1. Ga2S3 [R-3m]: r2SCAN+rVV10 (remark: without LO-TO splitting) highest zone-center phonon 347 cm-1 [experiment: Ga2S3 (Cc): highest zone-centre phonon = 407 cm⁻¹ (powder, Raman scattering)]
2. K2UZrO6 [Fm-3m]: DFT-PBEsol (remark: without LO-TO splitting) highest zone-center phonon 828 cm-1